Task: estimate the DFT (r2SCAN) result for hexagonal CuW2N3 in P63/mmc, #194.
Answer: cell volume per atom 10.8 Å³/atom

Q: What does DFT (PBEsol) give for hexagonal ThRuZnH2 in P63/mmc, #194?
A: The cell volume per atom is 13.0 Å³/atom.

Task: estimate the DFT (r2SCAN) result for La3NiInS7 in P63.
Answer: cell volume per atom 23.6 Å³/atom
When it is measured, the volume is 23.34 Å³/atom (173 K, diffraction).

Task: estimate the DFT (r2SCAN) result for cubic Ti3VC3N in Pm-3m, #221.
Answer: cell volume per atom 9.6 Å³/atom

Task: estimate the DFT (r2SCAN) result for tetragonal Dy2Au2Sn in P42/mnm, #136.
Answer: cell volume per atom 23.1 Å³/atom

Q: What does DFT (r2SCAN) give for CsK7 in Fm-3m?
A: The cell volume per atom is 81.8 Å³/atom.

Task: estimate the hybrid DFT (HSE06) result for orthorhombic Mg3B2N4 in Ccce, #68.
Answer: cell volume per atom 14.4 Å³/atom

Q: What does DFT (r2SCAN) give for tetragonal CeNiRhAs2 in P4/nmm, #129?
A: The cell volume per atom is 17.2 Å³/atom.

Task: estimate the r2SCAN+rVV10 result for tetragonal Ca3LaCu3O6Cl2 in I4mm, #107.
Answer: cell volume per atom 14.0 Å³/atom

Q: What does DFT (r2SCAN) give for monoclinic Fe4CoSb2Te2 in Cm, #8?
A: The cell volume per atom is 19.6 Å³/atom.

Task: estimate the r2SCAN+rVV10 result for pyrite-type platinum diarsenide.
Answer: cell volume per atom 17.9 Å³/atom
As measured, PtAs2 (Pa-3) has a volume of 17.71 Å³/atom (diffraction).

Task: estimate the DFT (r2SCAN) result for cubic TaSi4N7 in F-43m, #216.
Answer: cell volume per atom 11.3 Å³/atom

Task: estimate the r2SCAN+rVV10 result for orthorhombic K2Co3Ga13 in Pmma, #51.
Answer: cell volume per atom 17.9 Å³/atom

Task: estimate the DFT (r2SCAN) result for orthorhombic RhPt6Ge in Amm2, #38.
Answer: cell volume per atom 15.6 Å³/atom

Task: estimate the r2SCAN+rVV10 result for trigonal Li5Ta24Se49 in P3m1, #156.
Answer: cell volume per atom 22.3 Å³/atom

Task: estimate the hybrid DFT (HSE06) result for CuGa3P2S2 in Pmc21.
Answer: cell volume per atom 19.7 Å³/atom

Q: What does r2SCAN+rVV10 give for trigonal Al2OTe2 in P-3m1, #164?
A: The cell volume per atom is 27.2 Å³/atom.

Task: estimate the hybrid DFT (HSE06) result for rhombohedral LuPaO4 in R-3m, #166.
Answer: cell volume per atom 12.6 Å³/atom

Q: What does DFT (r2SCAN) give for trigonal Zr2Ta2SnC3Sb in P3m1, #156?
A: The cell volume per atom is 16.4 Å³/atom.

Q: What does DFT (r2SCAN) give for cubic CmAs in Fm-3m, #225?
A: The cell volume per atom is 26.2 Å³/atom.

Task: estimate the r2SCAN+rVV10 result for trigonal stannic sulfide (SnS2) in P-3, #147.
Answer: cell volume per atom 23.9 Å³/atom

Task: estimate the DFT (r2SCAN) result for rhombohedral Hf13Mo3N16 in R3m, #160.
Answer: cell volume per atom 11.3 Å³/atom

Q: What does DFT (r2SCAN) give for Ti11Ta7Sn9C12 in Cm?
A: The cell volume per atom is 14.5 Å³/atom.

Task: estimate the DFT (r2SCAN) result for tetragonal BaScIr in P4/nmm, #129.
Answer: cell volume per atom 30.1 Å³/atom